Within DFT-r2SCAN, Cs₂CuAuO₄ (space group #38) is found to have a cell volume per atom of 23.4 Å³ per atom.

Se₂S (space group #5) ((010)-plane biaxial strain: -1.2%) was studied in r²SCAN+D3(BJ), where its cell volume per atom equals 26.0 Å³ per atom.

Ge₄STe₃ (space group #12) was studied in PET-OMat-S (machine-learned potential), where its cell volume per atom equals 25.3 Å³ per atom.

Be₃PbS₃Se (space group #156) was studied in BLYP+U, where its cell volume per atom equals 20.0 Å³ per atom.

CsSrInCl₆ (space group #149) was studied in vdW-DF3-opt2, where its cell volume per atom equals 35.4 Å³ per atom.

InPS₄ (space group #82) was studied in DFT-r2SCAN, where its cell volume per atom equals 24.9 Å³ per atom. In experiments on it, the volume is 23.87 Å³/atom (diffraction).

Ag₂HgGeS₃Te (space group #8) ((001)-plane biaxial strain: -1.5%) was studied in r²SCAN0, where its cell volume per atom equals 24.6 Å³ per atom.

Within DFT-PBEsol, K₄Na₂AsP (space group #187) is found to have a cell volume per atom of 30.7 Å³ per atom.

Within r²SCAN+rVV10, TaNbCo10 (space group C2/m) is found to have a cell volume per atom of 11.6 Å³ per atom.

Si5C3 (space group I-42m) (+1.5% uniaxial strain along [001]) was studied in Tersoff (force field), where its cell volume per atom equals 12.6 Å³ per atom.

Au₂ZnSiS₄ (space group #31) ((001)-plane biaxial strain: -2.4%) was studied in DFT-HSE06, where its cell volume per atom equals 21.1 Å³ per atom.

GaCl₂I (space group #2) (P = 2 GPa) was studied in r²SCAN+D3(BJ), where its cell volume per atom equals 28.0 Å³ per atom.